- WMoO6 in P4/mmm, No. 123, P4/mmm ordered phase, 33% dissimilar pairs: MACE-MPA-0 (machine-learned potential) mean atomic volume 14 Å^3/atom
- HfZr5N6 in P-6m2, No. 187, under biaxial strain of +2.4% in the (10-10) plane: PET-MAD-S 1.6 (machine-learned potential) mean atomic volume 12 Å^3/atom
- In3GaSe3S in P3m1, No. 156: DFT (LDA) mean atomic volume 26 Å^3/atom
- CsGaS2-mC16, under biaxial strain of -2.4% in the (001) plane: RPBE mean atomic volume 35 Å^3/atom [experiment: unstrained CsGaS2 (C2/c): volume 30.83 Å³/atom (diffraction)]
- Cd3Zn3S5Se in P3m1, No. 156, ε_[11-20] = +1%, uniaxial: PET-OMat-S (machine-learned potential) mean atomic volume 24 Å^3/atom
- B2NAs in P-4m2, No. 115, ε_[001] = -1.5%, uniaxial: WC mean atomic volume 9 Å^3/atom
- nickel: CHGNet 0.3.0 (machine-learned potential) mean atomic volume 11 Å^3/atom [experiment: volume 10.94 Å³/atom (293 K, diffraction)]
- gallium antimonide in Pa-3, No. 205, at a pressure of 2 GPa: DFT (PBEsol) mean atomic volume 25 Å^3/atom
- ZnTiWO6 in Cm, No. 8, ε_[100] = -1%, uniaxial: PET-OMat-S+D3(BJ) (machine-learned potential) mean atomic volume 12 Å^3/atom
- CSi2O6 in C222, No. 21: DFT (PBEsol) mean atomic volume 12 Å^3/atom
- boron nitride in F-43m, No. 216, ε_[111] = +1.5%, uniaxial: DFT (PBEsol) mean atomic volume 6 Å^3/atom [experiment: unstrained BN (F-43m): volume 5.91 Å³/atom (diffraction)]
- high quartz (silica), under biaxial strain of +1% in the (11-20) plane: BKS (force field) mean atomic volume 14 Å^3/atom [experiment: unstrained SiO2 (P6222): volume 13.23 Å³/atom (diffraction)]
- Sr2TiNbO6 in P4/mmm, No. 123, under biaxial strain of -1% in the (001) plane: PET-OMat-S (machine-learned potential) mean atomic volume 13 Å^3/atom
- stannite Cu2ZnGeSe4 in I-42m, -1.5% biaxial strain in the (001) plane: PET-OMAD-S (machine-learned potential) mean atomic volume 21 Å^3/atom [experiment: unstrained Cu2ZnGeSe4 (I-42m): volume 21.73 Å³/atom (diffraction)]
- Co6PdNi in Pm, -3% biaxial strain in the (001) plane: DFT (PBEsol) mean atomic volume 11 Å^3/atom
- Zn2SeTe in P-4m2, No. 115: DFT (PBEsol) mean atomic volume 25 Å^3/atom
- rock-salt calcium sulfide, under biaxial strain of +1.2% in the (111) plane: DFT (PBE) mean atomic volume 24 Å^3/atom [experiment: unstrained CaS (Fm-3m): volume 23.03 Å³/atom (diffraction)]
- AgFeC2O6 in R-3, No. 148, ε_[0001] = -2%, uniaxial: PET-OMat-S (machine-learned potential) (remark: not the ground state) mean atomic volume 11 Å^3/atom
- lanthanum hexaboride in Pm-3m, No. 221, ε_[001] = +0.75%, uniaxial: PET-OMat-S (machine-learned potential) mean atomic volume 10 Å^3/atom [experiment: unstrained LaB6 (Pm-3m): volume 10.26 Å³/atom (diffraction)]
- PtPb2 in P-3m1: PBE+D3(BJ) mean atomic volume 26 Å^3/atom
- Si2CGe in P3m1, No. 156, ε_[1-100] = +1.5%, uniaxial: DFT (PBEsol) mean atomic volume 15 Å^3/atom
- InAlO3 in R-3c: MACE-MPA-0+D3(BJ) (machine-learned potential) mean atomic volume 10 Å^3/atom
- Nb2AlNi in Pmm2, at 8 GPa: DFT (PBEsol) mean atomic volume 14 Å^3/atom
- Mg3Zn2CdS3Se3 in P31m, No. 157, ε_[0001] = -1.2%, uniaxial: DFT (PBEsol) mean atomic volume 23 Å^3/atom